First-principles data

CaCoOS [Cmc2_1], strained +1.5% in shear between [010] and [100] | HISS | calculated band gap: 4.1 eV
AuAgCl6 [R-3] | N12 (remark: without LO-TO splitting) | highest zone-center phonon frequency: 296 cm-1
HfTa2O7 [Pa-3] | r2SCAN | mean electron effective mass: 0.76 m_e
RbLiCd3O4 [Cm] | PBEsol (remark: doubtful: two programs disagree under PBEsol) | hole mass (harmonic mean over directions): 0.734 m_e
CsKLi2ZrSe4 [P2] | PBEsol | formation energy: -1.3 eV/atom
CsRb2BiF6 [R3], (0001) plane strained biaxially by -1% | HSEsol | calculated smallest direct gap: 6.232 eV | energy relative to the unstrained cell: 0.672 meV/atom | mean in-plane stress, positive in tension: -0.464 GPa
Ba2Zn [C2/m] | r2SCAN | lattice constant a: 5.850 Å | lattice constant b: 5.851 Å | lattice constant c: 8.173 Å | density: 4.322 g/cm³ | mean distance to the nearest neighbour: 3.491 Å | mean distance from Zn to its 8 nearest neighbours: 3.492 Å
LaGe2NbO8 [I-4] | PBEsol | static dielectric constant: 52
CoCu2In [P4/mmm], lattice parameters set to PdCu2In values | LDA | density of states within about 0.2 eV of the Fermi level: 0.695 states/eV per atom | mean Fermi velocity: 2.827 10⁵ m/s | spin polarisation near the Fermi level: -16.75 % | largest spin moment on one atom: 0.137 μB
TiWSi [P4/nmm], lattice parameters set to TiVSi values | HSE06 | lowest optical phonon at the zone centre (negative if imaginary): 154.9 cm⁻¹
Au3SF2 [Immm], uniaxial [100] strain of +1.6% | vdW-DF2 | volume: 19 Å³/atom
Hf3SnO8 [P-43m] | PET-OMAD-S (machine-learned potential) | volume: 11 Å³/atom
CsSnGaF6 [P1], -3.6% [001] uniaxial strain, lateral dimensions fixed | HSE06 (remark: doubtful: this method may have relaxed the cell to another structure than the given one; without LO-TO splitting) | highest zone-center phonon frequency: 572 cm-1
HfTiIr4Zn2 [P4/mmm] | r2SCAN (remark: doubtful) | resistivity from phonons at 300 K (in the basal plane): 13.79 μΩ cm | resistivity from phonons at 300 K (along c): 11.46 μΩ cm | electron-phonon coupling constant λ: 0.039 | electrons' mean free path at 300 K: 65.22 nm
RbAu3S2 [P-3m1] | r2SCAN (remark: doubtful: two programs disagree under PBEsol) | mean electron effective mass: 0.37 m_e
ScWN3 [Ama2] | DD-RSH-CAM | calculated smallest direct gap: 3.078 eV
Zr4CoAg [P4/mmm] | r2SCAN | lowest optical phonon at the zone centre (negative if imaginary): 75.67 cm⁻¹
CdHg2Zn2Se5 [I-4m2] | PBEsol | shear modulus (Hill average): 18.55 GPa | Young's modulus (Hill average): 50.15 GPa | elastic constant C11: 85.56 GPa | elastic constant C12: 33.30 GPa | elastic constant C13: 49.41 GPa | elastic constant C33: 72.73 GPa
In2Ga3P3As2 [R3m], (11-20) plane strained biaxially by +0.5% | PBEsol | volume: 23 Å³/atom
KCsMg2As2 [P4mm] | LDA | formation energy: -0.7 eV/atom
2H-TaSe2 [P63/mmc], +1.6% uniaxial strain along [1-100], other dimensions held | rev-vdW-DF2 | calculated band gap: 0.0 eV; vs expt.: unstrained TaSe2 (P63/mmc): band gap 0 eV (a metal, no gap)
GeGaSbSe [P3m1] | rev-vdW-DF2 (remark: without LO-TO splitting) | highest zone-center phonon frequency: 278 cm-1
InBiS3 [Cmc21] | rVV10 | calculated band gap: 1.2 eV; vs expt.: InBiS3 (Pnma): band gap 1.3 eV (film, 500 nm, optical absorption)
BeCdSi2As4 [I-4], uniaxial [001] strain of -1.5% | PBEsol | lowest optical phonon at the zone centre (negative if imaginary): 69.81 cm⁻¹